Calculations on ordered Si<sub>0.5</sub>Sn<sub>0.5</sub> (P3m1) with vdW-DF2 yield a mean atomic volume of 31 Å3/atom.
With Tersoff (force field), we obtain for ordered Ge<sub>0.4</sub>Si<sub>0.6</sub> (Imm2) a mean atomic volume of 21 Å3/atom.
With GGA-PBE, we obtain for chalcopyrite MgSiN<sub>2</sub> (I-42d) a mean atomic volume of 11 Å3/atom.
With MACE-MPA-0 (machine-learned potential), we obtain for FePt (R-3m) a mean atomic volume of 14 Å3/atom. As measured, FePt (P4/mmm) has a volume of 13.70 Å³/atom (diffraction).
Calculations on MgSnO3 (Pm-3m) with PET-OMAD-S (machine-learned potential) yield a mean atomic volume of 13 Å3/atom.
Calculations on NbSi<sub>2</sub>C<sub>2</sub>Sn (Imm2) (at 3 GPa) with GGA-PBEsol yield a mean atomic volume of 14 Å3/atom.
Calculations on LaNi2Ge2 (I4/mmm) with r²SCAN yield a mean atomic volume of 17 Å3/atom.
Calculations on Co<sub>3</sub>Ta<sub>3</sub>Ge<sub>2</sub>Si (P-6) with GGA-PBEsol yield a mean atomic volume of 14 Å3/atom.
With PBEsol+D3(BJ), we obtain for ordered AlSe<sub>0.5</sub>S<sub>0.5</sub> (P-6m2) (under biaxial strain of +3% in the (0001) plane) a mean atomic volume of 23 Å3/atom.
With PET-OMat-S (machine-learned potential), we obtain for NiCo<sub>2</sub> (I4/mcm) a mean atomic volume of 11 Å3/atom.
Calculations on MnAs<sub>3</sub>O<sub>9</sub> (P-1) with PBE+U yield a mean atomic volume of 17 Å3/atom.
Calculations on Mg2CdZn2O5 (R3m) (-1.5% uniaxial strain along [0001]) with r²SCAN yield a mean atomic volume of 13 Å3/atom.
With PET-OMat-S (machine-learned potential), we obtain for InAuGd (P-62m) a mean atomic volume of 24 Å3/atom. Measurements on InAuGd (P-62m) find a volume of 22.68 Å³/atom (diffraction).
With MEAM (force field), we obtain for PdCo<sub>6</sub> (P-3m1) (under biaxial strain of +0.75% in the (0001) plane) a mean atomic volume of 12 Å3/atom.
With GGA-PBE, we obtain for ordered Sc<sub>0.8</sub>In<sub>0.2</sub>N (Immm) (under biaxial strain of -0.8% in the (010) plane) a mean atomic volume of 12 Å3/atom.
With SevenNet-l3i5 (machine-learned potential), we obtain for Zr<sub>2</sub>N<sub>2</sub>O (P2<sub>1</sub>/m) (input structure in space group P-1) a mean atomic volume of 13 Å3/atom.
Calculations on BTaC<sub>2</sub> (P6<sub>3</sub>mc) with GGA-PBE yield a mean atomic volume of 11 Å3/atom.
Calculations on VTaH (Cm) (under biaxial strain of +1% in the (001) plane) with MACE-MPA-0 (machine-learned potential) yield a mean atomic volume of 12 Å3/atom.
With GGA-PBEsol, we obtain for KPCO (R3m) a mean atomic volume of 26 Å3/atom.
With GGA-PBE, we obtain for Ti3Nb3Al2C4 (P-3m1) (-3% biaxial strain in the (10-10) plane) a mean atomic volume of 13 Å3/atom.
With r²SCAN, we obtain for 3C-SiC (F-43m) (+2% biaxial strain in the (111) plane) a mean atomic volume of 11 Å3/atom. In experiments on unstrained SiC (F-43m), the volume is 10.35 Å³/atom (diffraction).
With r²SCAN, we obtain for ordered W<sub>0.5</sub>Mo<sub>0.5</sub>N (Imm2) a mean atomic volume of 10 Å3/atom.
With PET-OMAD-S (machine-learned potential), we obtain for rhombohedral GeSe a mean atomic volume of 22 Å3/atom. Measurements on GeSe (Pnma) find a volume of 22.57 Å³/atom (diffraction).
With GGA-PBEsol, we obtain for Ti<sub>2</sub>SrBaO<sub>6</sub> (Fm-3m) a mean atomic volume of 12 Å3/atom.